KTaO3 (space group #123), N_O center (site 1 of 2), under -1% of biaxial strain in the (001) plane, 1 in 18 by PBE0@PBE (remark: doubtful) => calculated max. energy gap near EF 2.455 eV [measured: undoped KTaO3 (perovskite, Pm-3m): band gap 3.6 eV]
Ba2SrHf3O9 (space group P2/m), neutral Hf vacancy (site 1 of 2), 30-atom cell by DFT-PBEsol => calculated max. energy gap near EF 3.637 eV, calculated E_gap (HOMO-LUMO) 0.000 eV
β-K2CO3 (space group #15) by HSEsol => calculated max. energy gap near EF 5.687 eV, calculated E_gap (HOMO-LUMO) 5.687 eV
W4S7Se (space group P3m1), As substituting for Se, 1 in 4 by GFN1-xTB (tight binding) => calculated max. energy gap near EF 1.045 eV, calculated E_gap (HOMO-LUMO) 0.000 eV
YSc2AlN4 (space group R3m), neutral N vacancy (next to 3 Sc and 3 Y), 32-atom cell by DFT-PBEsol => calculated max. energy gap near EF 0.297 eV, calculated E_gap (HOMO-LUMO) 0.000 eV
In6AlP2As5 (space group #1), neutral V_In center (site 6 of 6), 28-atom cell by B3LYP => calculated max. energy gap near EF 0.554 eV, calculated E_gap (HOMO-LUMO) 0.000 eV
α-cristobalite SiO2 (space group P41212), Ge substituting for Si, 1 in 8 by HSE06@PBE => calculated max. energy gap near EF 6.889 eV, calculated E_gap (HOMO-LUMO) 6.889 eV [measured: undoped SiO2 (phase not stated): band gap 9.0 eV (indirect)]
ordered Hf0.25Zr0.75O2 (space group #25), Nb_Zr center (site 2 of 2), 1 in 6 by DFT-PBEsol => calculated max. energy gap near EF 3.412 eV, calculated E_gap (HOMO-LUMO) 0.000 eV
Ga3Al2N5 (space group I-4m2), Zn substituting for Al, 25% Zn by hybrid DFT (HSE06) => calculated max. energy gap near EF 3.082 eV, calculated E_gap (HOMO-LUMO) 0.000 eV, net spin magnetisation per cell 0.981 μ_B, highest spin magnetic moment among all atomic sites 0.152 μ_B [measured: Al0.4Ga0.6N (alloy, wurtzite, P63mc): band gap 4.22 eV (film, 295 K, optical transmission)]
ordered Cd0.5Zn0.5S0.75Se0.25 (space group #25), neutral V_Cd center (next to 2 S and 2 Se), 32-atom cell by SCAN => calculated max. energy gap near EF 1.862 eV, calculated E_gap (HOMO-LUMO) 0.000 eV
rock-salt NaF (space group Fm-3m) by DFT-PBEsol => calculated max. energy gap near EF 6.178 eV, calculated E_gap (HOMO-LUMO) 6.178 eV [measured: band gap 11.5 eV (approximate value)]
InGaMgO4 (space group R3m), Cd substituting for In, 1 in 4 by DFT (r2SCAN) => calculated max. energy gap near EF 2.261 eV, calculated E_gap (HOMO-LUMO) 0.000 eV
Cd4Se3Te (space group Pmm2), Al substituting for Cd (next to 4 Se), 25% Al by PBE0 (remark: doubtful) => calculated max. energy gap near EF 1.046 eV, net spin magnetisation per cell 0.000 μ_B, highest spin magnetic moment among all atomic sites 0.000 μ_B
GaAl2N3 (space group #36) by HSE06@PBE => calculated max. energy gap near EF 4.620 eV, calculated E_gap (HOMO-LUMO) 4.620 eV [measured: GaAl2N3 (alloy, P63mc): band gap 4.87 eV (film, optical transmittance and reflectance)]
ordered In0.5Ga0.25Al0.25N (space group #156) by HSEsol => calculated max. energy gap near EF 1.739 eV, calculated E_gap (HOMO-LUMO) 1.739 eV
hexagonal CdTe by optB86b-vdW => calculated max. energy gap near EF 0.493 eV, calculated E_gap (HOMO-LUMO) 0.493 eV [measured: CdTe (P63mc): band gap 1.47 eV (film, UV-Vis absorption)]
Al3BiAsSb (space group #156) by hybrid DFT (HSE06) => calculated max. energy gap near EF 0.542 eV, calculated E_gap (HOMO-LUMO) 0.542 eV
ordered MgSe0.4Te0.6 (space group #12) by PBE0 => calculated max. energy gap near EF 2.377 eV, calculated E_gap (HOMO-LUMO) 2.377 eV
ScInAl2O6 (space group #146), Cd_Al center (site 1 of 2), 1 in 8 by DFT-PBEsol => calculated max. energy gap near EF 2.880 eV, calculated E_gap (HOMO-LUMO) 0.000 eV
ordered In0.75Ga0.25N (space group #186), neutral O_i center, 32-atom cell by HSE06@PBE => calculated max. energy gap near EF 1.396 eV, calculated E_gap (HOMO-LUMO) 1.396 eV
K2CdSe2O6 (space group #166), Sr_K center, 12.5% Sr by HSE06@PBE => calculated max. energy gap near EF 2.954 eV, calculated E_gap (HOMO-LUMO) 1.277 eV, net spin magnetisation per cell 1 μ_B, highest spin magnetic moment among all atomic sites 0.215 μ_B [measured: undoped K2CdSe2O6 (R-3m): band gap 4.77 eV (powder, UV-vis diffuse reflectance)]
K3GaO3 (space group C2/m), rubidium substitutional on potassium (6-fold site), 1 in every 12 substituted by r2SCAN0 => calculated max. energy gap near EF 5.400 eV, calculated E_gap (HOMO-LUMO) 5.400 eV
schafarzikite-type NiSb2O4, neutral V_Ni center, 28-atom cell by DFT-PBEsol (remark: not the ground state) => calculated max. energy gap near EF 0.350 eV, calculated E_gap (HOMO-LUMO) 0.350 eV
HfTiO4 (space group Pc), neutral Ti vacancy, 24-atom cell by HSEsol => calculated max. energy gap near EF 2.103 eV, calculated E_gap (HOMO-LUMO) 0.884 eV, net spin magnetisation per cell 4 μ_B, highest spin magnetic moment among all atomic sites 0.762 μ_B [measured: HfTiO4 (orthorhombic, Pbcn): optical gap 3.42 eV (film, annealed, indirect allowed transition, XPS Hf:Ti 0.38:0.62, optical absorption)]